DFT results

## D019 Co<sub>3</sub>W (P6<sub>3</sub>/mmc), under uniaxial strain of -3% in the [0001] direction
DFT-LDA results
net magnetic moment: 0.0 μB/atom

## CrB-type YSi
DFT-LDA results
volume: 21 Å³/atom

## BiCdRbF<sub>6</sub> (P312)
r²SCAN+D3(BJ) results
mean electronic relative permittivity: 2.205
long-wavelength refractive index (mean over directions): 1.485
birefringence (extraordinary less ordinary index): -0.107

## Zn<sub>2</sub>Cd<sub>2</sub>SSe<sub>3</sub> (R3m)
GW (G₀W₀@HSE06) results
calculated smallest direct gap: 1.950 eV

## Ni<sub>2</sub>CoPt<sub>6</sub>Zn<sub>3</sub> (C2/m)
r2SCAN meta-GGA results
density of states within about 0.4 eV of the Fermi level: 0.544 states/eV per atom
spin polarisation near the Fermi level: -42.47 %
shear modulus (Hill average): 82.39 GPa
Young's modulus (Hill average): 218.9 GPa
largest spin moment on one atom: 2.283 μB
Poisson's ratio (Hill average): 0.329

## PdTaSi (Pnma)
DFT-LDA results
remark: doubtful: it includes the strain energy of another functional's geometry
formation energy: -0.7 eV/atom

## Al<sub>2</sub>Fe<sub>5</sub> (R-3m)
r²SCAN-L results
remark: doubtful: it includes the strain energy of another functional's geometry
formation energy: -0.2 eV/atom

## Hg<sub>7</sub>MgSSe<sub>7</sub> (P3m1)
r2SCAN meta-GGA results
volume: 29 Å³/atom

## Nb<sub>2</sub>Sr<sub>2</sub>O<sub>7</sub> (C2/m)
r2SCAN meta-GGA results
remark: doubtful
mean electron effective mass: 2.24 m_e

## Sr<sub>2</sub>N<sub>2</sub>Cl (C2/c)
GGA-PBEsol results
lowest optical phonon at the zone centre (negative if imaginary): 80.27 cm⁻¹

## GaTe (R-3m), under uniaxial strain of -0.75% in the [11-20] direction
r²SCAN+D3(BJ) results
lattice constant c: 25.33 Å
density: 5.404 g/cm³
mean distance to the nearest neighbour: 2.538 Å
shortest distance from Te to its first shell of neighbours: 2.661 Å
longest distance from Te to its first shell of neighbours: 2.667 Å
mean transverse strain: 0.153 %
observed: unstrained GaTe (monoclinic, C2/m): density 5.44 g/cm³

## Mg<sub>2</sub>STe (P3m1), under uniaxial strain of -3% in the [0001] direction
GGA-PBEsol results
energy relative to the unstrained cell: 3.385 meV/atom
uniaxial stress, positive in tension: -1.243 GPa

## NiTiSi (P-62m)
GGA-PBEsol results
formation energy: -0.9 eV/atom

## PbSnZn2Te4 (C2/m)
OFR2 results
density of states within about 0.2 eV of the Fermi level: 0.240 states/eV per atom

## PtSnGe (F-43m)
HSE06 hybrid DFT results
volume: 20 Å³/atom

## Nb4C3N (Fmm2)
MACE-MPA-0 (machine-learned potential) results
formation energy: -0.4 eV/atom

## LaAlS2 (Pmn21)
mBJ results
mean electron effective mass: 1.60 m_e

## 4H-SiC (P6<sub>3</sub>mc), ε<sub>biax</sub> = -1.5% in the (11-20) plane
PET-OMAD-S (machine-learned potential) results
volume: 10 Å³/atom
observed: unstrained SiC (24-layer polytype, R3m): volume 10.37 Å³/atom (diffraction)

## CuPdLa<sub>2</sub>Ge<sub>2</sub> (P-6m2), +2.4% [1-100] uniaxial strain, lateral dimensions fixed
HISS results
calculated band gap: 0.0 eV

## In<sub>2</sub>Ga<sub>3</sub>AsBi<sub>4</sub> (Imm2)
GGA-PBEsol results
density of states within about 0.2 eV of the Fermi level: 0.126 states/eV per atom
shear modulus (Hill average): 17.68 GPa
Young's modulus (Hill average): 46.57 GPa
Poisson's ratio (Hill average): 0.317
longitudinal speed of sound in a polycrystal: 3.076 km/s
transverse speed of sound in a polycrystal: 1.592 km/s

## B<sub>2</sub>PSb (R3m), ε<sub>biax</sub> = +1.5% in the (0001) plane
WC+SOC results
calculated smallest direct gap: 1.173 eV

## wurtzite MgSe (P6<sub>3</sub>mc), ε<sub>biax</sub> = -1.2% in the (10-10) plane
r2SCAN meta-GGA results
calculated smallest direct gap: 3.363 eV
observed: unstrained MgSe (zincblende, F-43m): band gap 4.0 eV

## chalcopyrite BeSiAs<sub>2</sub> (I-42d)
DFT-LDA results
calculated band gap: 0.9 eV

## Co<sub>2</sub>LuGe<sub>2</sub> (I4/mmm), under uniaxial strain of -1.5% in the [001] direction
HSE06 hybrid DFT results
volume: 15 Å³/atom

## YInSc<sub>2</sub>N<sub>4</sub> (R-3m)
HSE06 hybrid DFT results
calculated band gap: 1.7 eV

## AuMoV<sub>2</sub> (P4/mmm)
vdW-DF-cx results
density of states within about 0.2 eV of the Fermi level: 1.110 states/eV per atom
mean Fermi velocity: 2.682 10⁵ m/s

## Al<sub>5</sub>PSb<sub>4</sub> (I-4)
LAK results
formation energy: -0.3 eV/atom

## Ag<sub>2</sub>SrSe<sub>2</sub> (P-3m1)
r2SCAN meta-GGA results
lowest optical phonon at the zone centre (negative if imaginary): 50.31 cm⁻¹

## CdCN2 (R-3m)
r²SCAN+D3(BJ)-ATM results
mean electronic relative permittivity: 4.150
long-wavelength refractive index (mean over directions): 2.037
birefringence (extraordinary less ordinary index): 0.651

## Ca<sub>6</sub>GeO<sub>8</sub> (Fm-3m)
GGA-PBEsol results
remark: doubtful
hole mass (harmonic mean over directions): 1.389 m_e

## Mo (Im-3m)
GGA-PBEsol results
electron-phonon coupling constant λ: 0.427
electrons' mean free path at 300 K: 12.78 nm
observed: electron–phonon coupling constant 0.41 (bcc, by McMillan's formula, Coulomb pseudopotential taken as 0.13)

## SnAu<sub>4</sub>La (P6/mmm)
HSE06 hybrid DFT results
lowest optical phonon at the zone centre (negative if imaginary): 31.61 cm⁻¹